| Crystal | Space group | System | Functional | Remark | Calculated VBM–CBM gap [eV] | experimental value |
|---|---|---|---|---|---|---|
| ScBi2AlO6 | R3 | on the lattice of ScBi2FeO6 | PBE | - | 2.93 | - |
| NbAlB4 | Pmmm | (100)-plane biaxial strain: -1.2% | PBE+SOC | - | 0.00 | - |
| Mg4CBr4 | I4/mmm | - | GLLB-SC | - | 2.73 | - |
| rutile SnO2 | P42/mnm | (001)-plane biaxial strain: +1.6% | GW (G0W0 from LDA) | - | 2.51 | SnO2 (P42/mnm): band gap 3.5 eV (n-type electrode) |
| LuMo6S8 | R-3 | (0001)-plane biaxial strain: -1.2% | LDA | - | 0.00 | unstrained LuMo6S8 (PbMo6S8 type, R-3): band gap 0 eV (a metal, no gap) |
| Sn3N2P2 | P21/m | - | vdW-DF-cx | - | 0.00 | - |
| TiSeTe | - | sheet, +2% uniaxial strain along a shortest lattice vector | LDA | - | 0.00 | - |
| Pt5NiGe2Si2 | Cm | (001)-plane biaxial strain: -3% | WC | - | 0.00 | - |
| CdMgSSe | P3m1 | +1.5% uniaxial strain along [1-100], other dimensions held | PBE+D4 | - | 1.15 | - |
| NaHNb2O6 | R3 | - | PBE | - | 2.81 | - |
| ordered Mg1.5Cd0.5NI | Cmm2 | +1.6% strain applied along the [010] axis | HSE06@PBE | doubtful: the step to a band edge, which was taken from another method's bands, may not hold here | 1.62 | - |
| ordered Hf0.5Zr0.5Se3 | - | ultrathin sheet | r2SCAN | - | 0.43 | - |
| PdPtTe2 | P-3m1 | - | r2SCAN | - | 0.00 | - |
| ordered Sc0.5Ga0.5N | P3m1 | lattice fixed to that of InGaN2 | HSE06 | - | 2.96 | - |
| AuGaF4 | Cmmm | - | HSE06@PBE | doubtful: the step to a band edge, which was taken from another method's bands, may not hold here | 1.40 | - |
| Cd2PI | P3m1 | (0001)-plane biaxial strain: -2.4% | HSE06 | - | 0.63 | - |
| GaAlO3 | Cm | (100)-plane biaxial strain: -0.8% | PBE | - | 3.29 | GaAlO3 (alloy, R-3c): band gap 6.45 eV (film, XPS energy-loss onset) |
| ordered In0.25Al0.75P0.5As0.5 | Pmm2 | - | BLYP | - | 1.24 | - |
| ZnSnN2 | R-3m | - | HSE06@PBE | - | 1.84 | - |
| TiW2NbCo8 | P3m1 | - | vdW-DF-C09 | - | 0.00 | - |
| β-Ag2HgI4 | - | (001)-plane biaxial strain: -1.2% | HSE06@PBE | - | 2.16 | Ag2HgI4 (I-4): band gap 2.45 eV (nanostructure, diffuse reflectance) |
| InAlCdO4 | R3m | lattice fixed to that of InAlZnO4 | HSE06 | - | 3.06 | - |
| ordered MgS0.5Se0.5 | Ima2 | - | PBE | - | 2.70 | - |
| KScSn2O6 | Amm2 | P = 16 GPa | PBE0 | - | 4.96 | - |
| La2CoFeO6 | Fm-3m | - | PBEsol | - | 0.26 | - |
| TlInSeTe | Ima2 | (010)-plane biaxial strain: -1% | HSE06@PBE | - | 0.68 | - |
| ThSbSe | P4/nmm | - | optB88-vdW | - | 0.00 | - |
| MoSn2S6 | C2/m | (001)-plane biaxial strain: -1.2% | LDA | - | 0.00 | - |
| α-cristobalite SiO2 | P41212 | - | PBE | - | 5.52 | SiO2 (amorphous, fused silica): band gap 9.0 eV (298 K) |
| half-Heusler TiPdSn | - | - | PBE | - | 0.50 | - |
| PtNi4Zn5 | C2/m | - | PBEsol | - | 0.00 | - |
| Ga2AlN3 | P63mc | -2% biaxial strain in the (10-10) plane | HSE06@PBE | - | 4.01 | Ga2AlN3 (alloy, P63mc): band gap 4.09 eV (film, photoluminescence peak) |